compound; space group; case; theory; remark; result; measured
ordered AlP0.2As0.2Sb0.6; Imm2; (010) facet, 8.4 Å thick; HSE06 hybrid DFT; -; calculated energy gap 1.21 eV; -
ilmenite-type NaMnCl3; -; (10-11) facet, 5.4 Å thick; DFT (PBEsol); -; electron affinity (EA) 3.36 eV; -
GdInO3; P63cm; Ge substituting for In, 1 in 6; PBEsol+SOC; doubtful; "net magnetic moment of the simulation cell (spin only) 41.66 μB; highest spin magnetic moment among all atomic sites 6.733 μB; maximum magnitude of the site-projected orbital moment 0.025 μB"; -
orthorhombic CaSnO3; -; (100) facet, 5.7 Å thick; DFT-LDA; doubtful: it includes the strain energy of another functional's geometry; surface energy 1.35 J m⁻²; -
ScTiNi2; P4/mmm; (110) facet, 4.3 Å thick; BEEF-vdW; -; density of states N(E) averaged over approximately E_F ± 0.2 eV 1.127 states/eV per atom; -
Ca2RuRh3Si4; P-4m2; neutral calcium monovacancy (V_Ca), 30-atom host supercell, chemical potentials taken from the elemental phases; MACE-MPA-0 (machine-learned potential); -; E_f 3.31 eV; -
Sc2Cu2Zn; P4/mbm; (100) facet, 7.0 Å thick; mBEEF; -; work function Φ 3.51 eV; -
CaIr2SiGe; P4/nmm; (100) facet, 8.3 Å thick; r2SCAN+D3(BJ)-ATM; -; work function Φ 4.15 eV; -
Li2MnBr5; Cm; germanium dopant on a manganese site (Ge_Mn), site fraction 1/4; HSE06 hybrid DFT; doubtful: the moment doesn't fit the electron count, so bands are partly filled on this k-mesh; "calculated widest DOS gap near the Fermi level E_F 1.615 eV; calculated energy separation between the highest filled and lowest empty states 0.000 eV; net magnetic moment of the simulation cell (spin only) 4 μB; highest spin magnetic moment among all atomic sites 4.350 μB"; -
KMnF3; Pnma; Cd substituting for Mn, 1 in 8; HSE06 hybrid DFT; "not the ground state; doubtful: two programs disagree under PBEsol"; "calculated widest DOS gap near the Fermi level E_F 3.675 eV; calculated energy separation between the highest filled and lowest empty states 3.675 eV"; -
Zr2Pd2InBi; I-42d; -; PET-OMAD-S (machine-learned potential); -; "G_H 48.57 GPa; Hill Young's modulus E_H 127.3 GPa; elastic constant C11 171.4 GPa; elastic constant C12 84.26 GPa; elastic constant C13 81.24 GPa; elastic constant C33 170.5 GPa"; -
Ti5C4O; Immm; (001) surface, 22.8 Å film; DFT-LDA; doubtful: it includes the strain energy of another functional's geometry; surface energy 3.88 J m⁻²; -
Pt2Ag; P3; -; HISS; -; density of states N(E) averaged over approximately E_F ± 0.4 eV 0.498 states/eV per atom; -
MnCr2TaO8; Cmmm; (100) facet, 9.5 Å thick; DFT-LDA; not the ground state; "density of states N(E) averaged over approximately E_F ± 0.2 eV 0.473 states/eV per atom; spin polarization near the Fermi level 82.16 %; highest spin magnetic moment among all atomic sites 3.611 μB"; -
EuPt2; Fd-3m; -; r2SCAN meta-GGA; -; net magnetization 2.33 μ_B/atom; net moment = 2.33 μB/atom (by magnetisation measurements, on a single crystal)
In2AlNP2; P1; S substituting for N (next to 4 In), 1 in 4; PET-OMAD-S (machine-learned potential); -; substitutional energy -1.54 eV; -